{"compound": "Mg2Pb2Se3Te", "space_group": "P3m1", "method": "DFT-LDA", "hole mass (harmonic mean over directions) [m_e]": 0.959}
{"compound": "CdZnTe2", "space_group": "No. 160", "system": "uniaxial strain ε = -1% along [11-20]", "method": "GGA-PBE", "hole mass (harmonic mean over directions) [m_e]": 0.154, "energy relative to the unstrained cell [meV/atom]": 0.539, "uniaxial stress, positive in tension [GPa]": -0.462}
{"compound": "B1 zirconium nitride", "method": "revPBE", "volume [Å³ per atom]": 12.2, "expt.": "volume 11.99 Å³/atom (diffraction)"}
{"compound": "LiAg2Al", "space_group": "No. 221", "method": "r²SCAN", "remark": "doubtful", "density of states within about 0.4 eV of the Fermi level [states/eV per atom]": 0.283, "energy relative to the Fm-3m order [meV/atom]": 68.31}
{"compound": "InGaAlP3", "space_group": "No. 156", "method": "LAK", "hole mass (harmonic mean over directions) [m_e]": 0.369}
{"compound": "ScGaN2", "space_group": "No. 166", "method": "r²SCAN", "computed band gap [eV]": 1.85}
{"compound": "PdAl2Si2", "space_group": "P-3m1", "method": "DFT-LDA", "computed band gap [eV]": 0.00}
{"compound": "LuOCl", "space_group": "P4/nmm", "method": "GGA-PBE", "remark": "doubtful", "lattice constant c [Å]": 8.280}
{"compound": "In3P2Sb", "space_group": "P3m1", "method": "r2SCAN+D3(BJ)", "remark": "doubtful", "shear modulus (Hill average) [GPa]": 25.15, "Young's modulus (Hill average) [GPa]": 65.65, "elastic constant C11 [GPa]": 91.01, "elastic constant C12 [GPa]": 43.13, "elastic constant C13 [GPa]": 31.22, "elastic constant C33 [GPa]": 113.3}
{"compound": "SrTaNb2O6", "space_group": "No. 38", "system": "uniaxial strain ε = +0.8% along [001]", "method": "DFT-LDA", "density of states within about 0.2 eV of the Fermi level [states/eV per atom]": 0.311, "energy relative to the unstrained cell [meV/atom]": 0.616, "uniaxial stress, positive in tension [GPa]": 2.290}
{"compound": "LiSbS2", "space_group": "No. 166", "system": "same cell size and shape as LiSbSe2", "method": "GGA-PBEsol", "remark": "without LO-TO splitting", "top optical phonon [cm⁻¹]": 248}
{"compound": "Hg4CI4", "space_group": "No. 139", "method": "GGA-PBE", "density of states within about 0.2 eV of the Fermi level [states/eV per atom]": 0.352}
{"compound": "VOBr (vanadium(III) oxybromide)", "system": "2D sheet", "method": "GGA-PBE", "density of states within about 0.2 eV of the Fermi level [states/eV per atom]": 0.769, "spin polarisation near the Fermi level [%]": 99.95, "largest spin moment on one atom [μB]": 1.848}
{"compound": "Au2Ga", "space_group": "No. 139", "method": "MACE-MPA-0 (machine-learned potential)", "remark": "doubtful: it relaxed to a cell whose proportions differ from the given one's by over 8%", "elastic constant C11 [GPa]": 88.88, "elastic constant C12 [GPa]": 73.37, "elastic constant C13 [GPa]": 101.5, "elastic constant C33 [GPa]": 181.8, "elastic constant C44 [GPa]": -1.88}
{"compound": "W3MoSe8", "space_group": "Pmm2", "method": "r²SCAN", "remark": "doubtful: it includes the strain energy of another functional's geometry", "energy of formation [eV per atom]": -0.62}
{"compound": "MgZnSe2", "space_group": "No. 156", "method": "vdW-DF-cx", "computed smallest direct gap [eV]": 1.746}
{"compound": "HfWTi2O8", "space_group": "No. 65", "system": "uniaxial strain ε = -3% along [100]", "method": "rSCAN", "remark": "doubtful: the run may have ended in a false, metastable or unconverged electronic or spin state", "density of states within about 0.4 eV of the Fermi level [states/eV per atom]": 0.463, "spin polarisation near the Fermi level [%]": 28.08, "largest spin moment on one atom [μB]": 0.304}
{"compound": "Ta3Ni2Al4", "space_group": "C222", "method": "EAM (force field)", "volume [Å³ per atom]": 16.0}
{"compound": "WCrO4", "space_group": "No. 113", "method": "PET-OMat-S (machine-learned potential)", "remark": "doubtful: it relaxed to a cell whose proportions differ from the given one's by over 8%; without LO-TO splitting", "top optical phonon [cm⁻¹]": 760}
{"compound": "TiNbSi4", "space_group": "No. 11", "method": "WC", "remark": "doubtful: it includes the strain energy of another functional's geometry", "energy of formation [eV per atom]": -0.55}
{"compound": "InPb", "space_group": "No. 221", "system": "same cell size and shape as LiPb", "method": "PET-OMat-S (machine-learned potential)", "shear modulus (Hill average) [GPa]": 15.53, "Young's modulus (Hill average) [GPa]": 44.68, "elastic constant C11 [GPa]": 124.6, "elastic constant C12 [GPa]": 119.5, "elastic constant C44 [GPa]": 40.28, "Poisson's ratio (Hill average)": 0.439}
{"compound": "CaNi2P2", "space_group": "I4/mmm", "method": "GGA-PBEsol", "density of states within about 0.2 eV of the Fermi level [states/eV per atom]": 0.426}
{"compound": "InGaN2", "space_group": "P3m1", "system": "-1% uniaxial strain along [11-20]", "method": "MACE-MPA-0 (machine-learned potential)", "lowest optical phonon at the zone centre (negative if imaginary) [cm⁻¹]": 100.2}
{"compound": "ZrSiO4 (zirconium silicate)", "space_group": "No. 141", "system": "(100) plane strained biaxially by +1.5%", "method": "HSE06@PBE", "computed smallest direct gap [eV]": 6.939}
{"compound": "Ge3Si3N8", "space_group": "No. 6", "system": "(100) plane strained biaxially by -1.5%", "method": "SevenNet-l3i5 (machine-learned potential)", "volume [Å³ per atom]": 11.4}
{"compound": "Ti2SSe3", "space_group": "No. 156", "method": "PBE+D3(BJ)", "energy of formation [eV per atom]": -1.19}
{"compound": "fcc palladium", "method": "EAM (force field)", "bulk modulus [GPa]": 195, "expt.": "bulk modulus 180.8 GPa (fcc)"}
{"compound": "Pb3Sn", "space_group": "No. 115", "method": "GGA-PBE", "volume [Å³ per atom]": 42.1}
{"compound": "tetragonal BTO", "space_group": "No. 99", "method": "GGA-PBEsol", "volume [Å³ per atom]": 12.7, "expt.": "volume 12.81 Å³/atom (298 K, diffraction)"}
{"compound": "Hg2Zn5S6Te", "space_group": "No. 160", "system": "(0001) plane strained biaxially by +1%", "method": "GGA-PBEsol", "computed band gap [eV]": 0.00}
{"compound": "GeTe (germanium telluride)", "system": "2D sheet", "method": "GGA-PBE", "electron affinity [eV]": 3.38}
{"compound": "Na6ZnSn2", "space_group": "No. 12", "method": "GGA-PBEsol", "density of states within about 0.2 eV of the Fermi level [states/eV per atom]": 0.110}